Simulation summary

r²SCAN gives GaIn3SbPAs2 (space group Cm) a ρ of 5.340 g/cc, an avg. NN distance rNN of 2.554 Å, a lattice parameter a of 14.20 Å, a lattice constant b of 4.282 Å, a c-axis lattice parameter of 7.440 Å and an angle between the a and c axes of the conventional cell of 99.78 deg.
r²SCAN gives ScYF6 (space group Fm-3m) an E_form of -4.34 eV/atom.
AM05 gives Sr2SnO4 (space group P21/m) a calculated direct band gap of 2.459 eV. As measured, Sr2SnO4 (Cmce) has an optical gap of 4.6 eV (roughly, at an unstated temperature, by optical absorption).
TASK gives B7P2As3Sb2 (space group R3m) ((11-20) in-plane biaxial strain of +3.6%) a calculated direct band gap of 1.139 eV.
rSCAN predicts that AlTi4O2S (space group P-6m2) has a calculated band gap Eg of 0.00 eV.
HISS predicts that Sn2ZnCoO6 (space group R3) (remark: without LO-TO splitting) has a top zone-centre optical mode of 680 1/cm.
HSE gives ZrNbGe2Sb2 (space group P4mm) a mean density of states in a window of roughly ±0.2 eV centred on EF of 0.233 states/eV per atom, a GH of 92.75 GPa, an E_VRH of 222.5 GPa, a single-crystal elastic constant C11 of 220.0 GPa, a single-crystal elastic constant C12 of 72.51 GPa and a single-crystal elastic constant C13 of 66.36 GPa.
DFT-LDA gives Pb4SiGe3 (space group Pmm2) a mean density of states in a window of roughly ±0.2 eV centred on EF of 0.480 states/eV per atom.
HSE gives Cu5S2SeTe2 (space group R3m) a cell volume per atom of 20.7 Å³/atom.
r²SCAN predicts that PtTa5 (space group Cmmm) (at the lattice parameters of V5Pt) has a mean density of states in a window of roughly ±0.2 eV centred on EF of 0.491 states/eV per atom.
SevenNet-0 (machine-learned potential) gives WNi2 (space group Immm) (-2% biaxial strain in the (001) plane) a strain energy of 11.74 meV/atom and a mean biaxial stress (tension positive) of -7.322 GPa.
GGA-PBEsol predicts that Sn5Ge4Si (space group I-4) has a bulk elastic modulus of 54 GPa.